Calculated properties

GFN1-xTB (tight binding) run on SiGe (space group Pmm2), +1.6% biaxial strain in the (001) plane finished: atomic volume = 23.5 Å³ per atom
MACE-MPA-0 (machine-learned potential) run on C3 Hf4 N3 Zr2 (space group Cm, monoclinic), (010) biaxial strain, ε = +2.4% finished: atomic volume = 12.6 Å³ per atom
r²SCAN run on RuCoNi2Si8 (space group Cmmm), +2.25% biaxial strain in the (001) plane finished: atomic volume = 13.6 Å³ per atom
PBEsol run on Mo1 Nb1 P4 Ta2 (space group P3m1, trigonal) finished: atomic volume = 15.2 Å³ per atom
SevenNet-0 (machine-learned potential) run on wurtzite indium(III) antimonide, optimized starting from the Cmc2_1 phase finished: atomic volume = 36.6 Å³ per atom [measured: InSb (F-43m): volume 34.12 Å³/atom (diffraction)]
PBE+D3(BJ) run on NbSeTe (space group P-6m2) finished: atomic volume = 23.2 Å³ per atom
r2SCAN+rVV10 run on GeBiSb3S7 (space group P3m1), at 0.5 GPa finished: atomic volume = 23.6 Å³ per atom
MACE-MPA-0 (machine-learned potential) run on Fe2 Ni3 (space group R-3m, rhombohedral), (0001) biaxial strain, ε = +0.75% finished: atomic volume = 11.6 Å³ per atom